formula & space group & system & functional & remark & result & measured \\
\hline
monoclinic Ag$_{2}$Te & - & - & GGA-PBEsol & - & volume 21.8 Å³ per atom & volume 22.58 Å³/atom (295 K, diffraction) \\
B$_{2}$CoW$_{2}$ & No. 71 & - & GGA-PBEsol & - & longest distance from W to its first shell of neighbours 2.846 Å & - \\
AsGa$_{3}$N$_{2}$ & No. 156 & on the lattice of Ga3N2P & GGA-PBEsol & doubtful & density of states within about 0.4 eV of the Fermi level 0.120 states/eV per atom & - \\
NaO & No. 189 & -0.8% biaxial strain in the (11-20) plane & GGA-PBE & - & lowest optical phonon at the zone centre (negative if imaginary) 142.5 cm⁻¹; mean electronic relative permittivity 2.476; long-wavelength refractive index (mean over directions) 1.573 & - \\
LiBiSe2 & R-3m & - & GGA-PBE & - & volume 24.6 Å³ per atom & - \\
Al$_{2}$AsSb & No. 115 & on the lattice of Ga2SbAs & DFT-LDA & - & mean distance to the nearest neighbour 2.517 Å; mean distance from the Al site to its 4 nearest neighbours 2.529 Å & - \\
Hf2AgIn & P4mm & - & DFT-LDA & - & lowest optical phonon at the zone centre (negative if imaginary) 87.06 cm⁻¹ & - \\
1T-GeS2 & P-3m1 & - & DFT-LDA & - & volume 18.6 Å³ per atom & GeS2 (I-42d): volume 22.88 Å³/atom (diffraction) \\
AlInC3N6 & R3c & on the lattice of InGaC3N6 & GGA-PBEsol & - & calculated band gap 2.27 eV & - \\
MnPd & No. 221 & on the lattice of NiMn & GGA-PBEsol & - & density of states within about 0.2 eV of the Fermi level 0.799 states/eV per atom; mean Fermi velocity 4.534 10⁵ m/s; spin polarisation near the Fermi level -37.29 %; largest spin moment on one atom 3.510 μB; Drude plasma energy (mean over directions) 7.241 eV; resistivity times mean free path, ρλ (mean over directions) 5.953 10⁻¹⁶ Ω m² & unstrained MnPd (P4/mmm): ordered moment 4.4 μB (for Mn, neutron diffraction) \\
wurtzite MgTe & - & -1.2% biaxial strain in the (0001) plane & GGA-PBE & - & energy relative to the unstrained cell 2.078 meV/atom; mean in-plane stress, positive in tension -0.740 GPa & - \\
Hf$_{4}$N$_{7}$Ti$_{3}$ & No. 12 & -2% uniaxial strain along [010] & r²SCAN & - & calculated band gap 0.00 eV & - \\
HfN$_{3}$Nb$_{2}$ & No. 10 & - & r²SCAN & - & lattice constant a 5.482 Å; lattice constant b 3.138 Å; lattice constant c 7.677 Å; density 10.22 g/cm³; mean distance to the nearest neighbour 2.199 Å; β of the conventional cell 90.12 ° & - \\
Al$_{6}$As$_{7}$Ga & No. 160 & +3.38% shear strain between [0001] and [1-100] & GGA-PBE & - & mean electron mass 0.09 electron masses & - \\
OZn & No. 186 & - & GGA-PBEsol & - & lowest optical phonon at the zone centre (negative if imaginary) 72.53 cm⁻¹ & - \\
As$_{2}$Ge$_{2}$Te$_{5}$ & No. 164 & -1% biaxial strain in the (0001) plane & rev-vdW-DF2 & - & strain normal to the (0001) plane 1.122 % & - \\
In$_{2}$SSe$_{2}$ & No. 164 & +1% biaxial strain in the (0001) plane & PBE+D3(BJ) & - & energy relative to the unstrained cell 1.755 meV/atom; mean in-plane stress, positive in tension 1.117 GPa & - \\
InScTe$_{3}$ & - & two-dimensional crystal & GGA-PBE & - & mean distance to the nearest neighbour 2.830 Å; height between the outermost atoms 7.267 Å; lattice constant a 4.339 Å; mean distance from the Te site to its first shell of neighbours 2.907 Å & - \\
C$_{2}$La$_{6}$SnZn & No. 123 & - & SevenNet-l3i5 (machine-learned potential) & - & lowest optical phonon at the zone centre (negative if imaginary) -104.5 cm⁻¹ & - \\
CdMg$_{3}$Te$_{6}$Zn$_{2}$ & No. 157 & - & GGA-PBEsol & - & lowest optical phonon at the zone centre (negative if imaginary) 34.02 cm⁻¹ & - \\
MoS$_{2}$Te$_{2}$W & No. 187 & at 2 GPa & DFT-LDA & - & lowest optical phonon at the zone centre (negative if imaginary) 37.06 cm⁻¹ & - \\
Sr4VRe2O12 & R-3 & - & r²SCAN & - & largest spin moment on one atom 1.720 μB & - \\
Pb6Sn2Se3Te5 & Amm2 & -1% biaxial strain in the (001) plane & PET-OMat-S (machine-learned potential) & - & energy relative to the unstrained cell 2.238 meV/atom; mean in-plane stress, positive in tension -1.110 GPa & - \\
cubic Br$_{3}$CsSn & No. 221 & +1% biaxial strain in the (110) plane, other dimensions held & GGA-PBEsol & doubtful: the result may have an error that comes from the set-up or the analysis & mean electron mass 0.09 electron masses & - \\
Hf4Ti4Si5 & Cmmm & - & GGA-PBE & - & lattice constant a 8.094 Å; lattice constant b 8.774 Å; lattice constant c 6.752 Å; density 7.244 g/cm³; mean distance to the nearest neighbour 2.640 Å; shortest distance from Hf to its first shell of neighbours 2.685 Å & - \\
CrSi$_{2}$ & No. 225 & - & GGA-PBE & - & density 3.931 g/cm³; mean distance to the nearest neighbour 2.457 Å; lattice constant a 5.675 Å; shortest distance from Cr to another atom 2.457 Å & CrSi2 (C40, P6222): density 4910 kg/m³, or 4.91 g/cm³ \\
Ag$_{2}$In & No. 194 & - & GGA-PBEsol & - & density of states within about 0.2 eV of the Fermi level 0.229 states/eV per atom & - \\
AgInS2 & R3m & - & GGA-PBEsol & - & energy of formation -0.37 eV per atom & - \\
AlC$_{4}$SiTi$_{6}$ & No. 187 & +2% uniaxial strain along [1-100] & GGA-PBE & - & lattice constant a 3.120 Å; lattice constant c 18.10 Å; density 4.298 g/cm³; mean distance to the nearest neighbour 2.222 Å; shortest distance from Si to its first shell of neighbours 2.711 Å; longest distance from Si to its first shell of neighbours 2.718 Å & unstrained Ti3Si0.5Al0.5C2 (alloy, P63/mmc): density 4.35 g/cm³ (polycrystal, 298 K) \\
Bi$_{2}$O$_{8}$WZr & No. 5 & +2.4% biaxial strain in the (010) plane, other dimensions held & GGA-PBEsol & doubtful & mean electron mass 0.83 electron masses & - \\
BiNbSe$_{4}$ & No. 187 & - & LDA (VWN) & - & density of states within about 0.2 eV of the Fermi level 0.853 states/eV per atom & - \\
GeTi & No. 216 & - & DFT-LDA & doubtful: the gap is so narrow that the bands may be crossed or inverted & calculated smallest direct gap 0.100 eV & - \\